First-principles data

HSE12s+SOC run on intermetallic La3AuZn2, (110)-oriented film, approx. thickness 8 Å, Ag instead of the outermost Au finished: calculated band gap = 0.00 eV
HSE06 run on Pt5Ge2 (C2/c), (110) surface, 9.9 Å film finished: calculated band gap = 0.00 eV
r2SCAN+SOC run on orthorhombic TaWMo2Ru2Pt2 (Cmmm, No. 65) finished: calculated band gap = 0.00 eV
PBEsol run on monoclinic Mg2Si3O8 (110) surface (C2/m, No. 12), 9.4-Å-thick slab finished: calculated band gap = 4.18 eV
rVV10 run on monoclinic PtNiSb4 (platinum nickel antimonide) (P2/m, No. 10), (110) slab, 12.6-Å-thick slab finished: calculated band gap = 0.00 eV
HSEsol run on tetragonal intermetallic TiTa2Ru4Al (110) surface (P4/mmm, No. 123), 10.9-Å-thick slab finished: calculated band gap = 0.00 eV
PBEsol run on hexagonal Ti6ZnAs2 (titanium zinc arsenide) (P-62m, No. 189), (10-10) slab, 5.9-Å-thick slab finished: calculated band gap = 0.00 eV
LDA run on orthorhombic CaPtH4 (calcium platinum hydride) (Immm, No. 71), (100) slab, 3.9-Å-thick slab finished: calculated band gap = 2.52 eV
HSE06 run on orthorhombic BaSrGa4Te8 (barium strontium gallium telluride) (C222, No. 21) finished: calculated band gap = 1.25 eV
LDA run on orthorhombic MgHg2S3 (magnesium mercury sulfide) (Imm2, No. 44), (010) slab, 6.1-Å-thick slab finished: calculated band gap = 1.64 eV
PBEsol run on orthorhombic LaBiO2Te (Fmm2, No. 42) finished: calculated band gap = 0.84 eV
MS-B86bl run on tetragonal LaVO4 (lanthanum vanadium oxide) (P4/nbm, No. 125) finished: calculated band gap = 2.93 eV; vs experimental value: LaVO4 (P21/c): optical gap 3.4 eV (roughly, from a Tauc plot that assumes an indirect gap, at room temperature, by diffuse reflectance, on a polycrystal)